Formula & Space group & System & Functional & Remark & Result & experimental value \\
\hline
Si: the Si(001) surface with 1 N and 3 O added, structure 052b8c & - & - & PBEsol & - & energy difference ΔE with respect to the starting configuration -3.25 eV & - \\
wolframite InTaO4 & P2/c & - & hybrid DFT (HSE06) & - & calculated bandgap 5.3 eV & - \\
triclinic Cu$_7$Hg$_2$Ga$_7$Cl$_{32}$ & P1 & - & hybrid DFT (HSE06) & - & calculated bandgap 1.4 eV & - \\
orthorhombic Mg$_8$Os$_3$SiH$_{18}$ & Cmmm & $\mathrm{Li_{Mg}}$ & r2SCAN, against HSE06's band edges & - & dopant acceptor ionisation energy from the valence-band edge 0.12 eV; distance of the deepest charge transition level from the closer band edge 0.12 eV & - \\
orthorhombic KTeF$_5$ & Pbcm & - & hybrid DFT (HSE06) & - & calculated minimum direct band gap 7.00 eV; calculated band gap with SOC 6.79 eV & - \\
tetragonal Zr$_2$HgH$_2$ & I4/mmm & (103)-oriented surface & r2SCAN+rVV10 & - & surface energy σ 1.7 J m-2 & - \\
β-GaO(OH) & - & - & DFT (r2SCAN) & - & mean atomic volume 8 A^3/atom & GaO(OH) (Pnma): volume 8.19 Å³/atom (diffraction) \\
inverse perovskite Ba$_3$PbO & Pm$\bar{3}$m & - & DFT (r2SCAN) & - & calculated bandgap 0.0 eV & - \\
tetragonal TlNdTe$_4$ & P4/nbm & - & r2SCAN+rVV10 & - & mean atomic volume 34 A^3/atom & - \\
TbAl3 & R-3m & interstitial H & DFT (r2SCAN) & 4f moments left out & interstitial hydrogen binding energy -0.26 eV; effective volume of one added hydrogen atom 3.7 Å³; change in total magnetization of the cell upon insertion of one H atom 0.00 Bohr magnetons & - \\
CaCu2S2 & P-3m1 & - & DFT (r2SCAN) & - & total magnetic moment per atom 0.0 μB/atom & - \\
orthorhombic MgBeSe$_2$ & Pna2$_1$ & - & r2SCAN+rVV10 & - & mean atomic volume 21 A^3/atom & - \\
tetragonal SmNiGe & I4$_1$md & - & DFT (r2SCAN) & 4f moments left out & total magnetic moment per atom 0.0 μB/atom & - \\
orthorhombic AcPt$_2$Ge & Cmcm & - & DFT (LDA) & - & mean atomic volume 21 A^3/atom & - \\
GeO2, doped with 10^15 cm⁻³ Al, grown at 1050 °C with anion share 1 & - & - & r2SCAN & - & electron chemical potential at 300 K 0.275 eV; decimal logarithm of the solubility in atoms per cubic centimetre 20.54; supersaturation Δμ -2.42 eV & - \\
tetragonal ThSi$_2$ & I4$_1$/amd & - & r2SCAN+rVV10 & - & ρ$_{calc}$ 7.83 g/cm3; energy relative to competing phases 14 meV atom⁻¹; energy of cohesion 5.99 eV atom⁻¹; D(E$_F$) 0.68 per eV per atom & density 7.96 g/cm³ (tetragonal, 289 K) \\